Computed values

At the DFT (PBEsol) level, the (0001) surface of α-quartz SiO2 (space group P3121) (5.5 Å film) shows a surface energy of 2.39 J/m^2. In the lab, SiO2 (quartz, P3121) shows a mean surface energy of 0.78 J/m² (powder).
According to DFT (PBEsol), a sheet of HfSTe has a theoretical energy gap between occupied and unoccupied states of 0.000 eV.
At the DFT (PBE) level, the InAlN2 (11-20) surface (space group P3m1) (8.3 Å slab) shows a theoretical electronic band gap of 0.91 eV. When Al0.5In0.5N (alloy, wurtzite, P63mc) is measured, the optical gap is 2.56 eV (film, sputtered on sapphire, degenerate n-type 10^20-10^21 cm-3, Burstein-Moss shifted).
At the DFT (PBE) level, the WP (110) surface (space group I41md) (4.5 Å slab) shows a work function of 4.71 eV.
At the DFT (r2SCAN) level, the neutral Mg_V defect in MgV2O6 (space group C2/m) (cell size N_atoms = 27) shows a theoretical largest gap near EF of 1.656 eV and a theoretical energy gap between occupied and unoccupied states of 1.656 eV.
At the DFT (PBE) level, Heusler MnNi2Sn (space group Fm-3m) shows a theoretical electronic band gap of 0.00 eV.
According to DFT (PBE), the Pd2GeSi (001) surface (space group P21) (5.4 Å slab) (remark: doubtful) has a work function of 4.39 eV.
At the PET-MAD-S 1.6 (machine-learned potential) level, In3Al2AsSb4 (space group Cm) shows a mean atomic volume of 31.2 Å3/atom.
According to SevenNet-0 (machine-learned potential), high-temperature clinoenstatite (MgSiO3) (space group C2/c) has a mean atomic volume of 11.2 Å3/atom. When MgSiO3 (Pbca) is measured, the volume is 10.39 Å³/atom (diffraction).
At the MACE-MPA-0 (machine-learned potential) level, Sn2Pb3Ge5 (space group C2) shows a K0 of 35 GPa.
At the r²SCAN+D3(BJ)-ATM level, Ga4Te2SeS (space group Cm) shows a mh* (harmonic average over directions) of 0.345 mₑ and an energy relative to the composition-weighted average of Ga4Se3S and Ga4Te3S in their Cm forms of 1.647 meV/atom.
At the DFT (PBEsol) level, the (001) surface of fcc La (space group Fm-3m) (5.1 Å film) shows a work function of 2.87 eV. In the lab, La (P63/mmc) shows a work function of 3.3 eV (thermal work function).